Calculated properties

KInSb$_4$ (No. 43) by r2SCAN+rVV10 -> formation energy from the elements -0.2 eV per atom
Mg$_2$OsH$_6$ (No. 225) by r²SCAN -> formation energy from the elements -0.4 eV per atom
Bi2Ti2O7 (Fd-3m) by r2SCAN+rVV10 -> formation energy from the elements -2.4 eV per atom
TiTaIrPtSi$_2$ (No. 25) by HSE06 -> formation energy from the elements -1.0 eV per atom
BaGa2SiS6 (P1) by r²SCAN -> formation energy from the elements -1.2 eV per atom
Cd$_2$GeSiP$_4$ (No. 82) by HSE06 -> formation energy from the elements -0.2 eV per atom
TiSn$_3$O$_8$ (No. 7) by r²SCAN -> formation energy from the elements -2.2 eV per atom
nordenskiöldine (CaSn(BO$_3$)$_2$) by r²SCAN -> formation energy from the elements -2.6 eV per atom
ZnI$_2$ (No. 72) by HSE06+D3 -> formation energy from the elements -0.6 eV per atom [lab value: ZnI2 (I41/acd): formation enthalpy = -208 kJ/mol (298 K)]
Cu$_2$GeO$_3$ (No. 36) by HSE06 -> formation energy from the elements -1.0 eV per atom
As2Se3 (P21) by r2SCAN+rVV10 -> formation energy from the elements -0.1 eV per atom [lab value: As2Se3 (phase not stated): formation enthalpy = -102.51 kJ/mol, or -0.21249 eV/atom (single crystal, 298.15 K)]
CoPd2Cu (P-6m2) by r²SCAN -> formation energy from the elements 0.0 eV per atom
LiNbIrGa (F-43m) by r2SCAN+rVV10 -> formation energy from the elements -0.7 eV per atom
half-Heusler LiMgSb by r2SCAN+rVV10 -> formation energy from the elements -0.7 eV per atom
Cu$_3$CoRh$_2$O$_6$ (No. 12) by r2SCAN+U -> formation energy from the elements -0.9 eV per atom
W$_2$IrAl$_2$ (No. 139) by r²SCAN -> formation energy from the elements -0.3 eV per atom
Ba$_2$CaBi$_2$ (No. 36) by r2SCAN+rVV10 -> formation energy from the elements -1.2 eV per atom
Na$_3$GaF$_6$ (No. 206) by HSE06 -> formation energy from the elements -2.9 eV per atom
BaNi2F6 (P-31m) by r2SCAN+U -> formation energy from the elements -2.9 eV per atom
Ti$_2$Nb$_2$Te (No. 129) by r2SCAN+rVV10 -> formation energy from the elements -0.3 eV per atom
SrSi$_2$ (No. 191) by r²SCAN -> formation energy from the elements -0.4 eV per atom [lab value: SrSi2 (I41/amd): formation enthalpy = -120.9 kJ/mol, or -0.4177 eV/atom (298 K, Knudsen effusion mass spectrometry and weight loss)]
sulvanite-type Cu$_3$NbTe$_4$ by HSE06 -> formation energy from the elements -0.4 eV per atom
KBiTa$_4$O$_4$F$_{16}$ (No. 34) by r2SCANh -> formation energy from the elements -3.3 eV per atom
K$_6$MnZrTiO$_4$F$_8$ (No. 12) by r2SCAN+rVV10 -> formation energy from the elements -3.1 eV per atom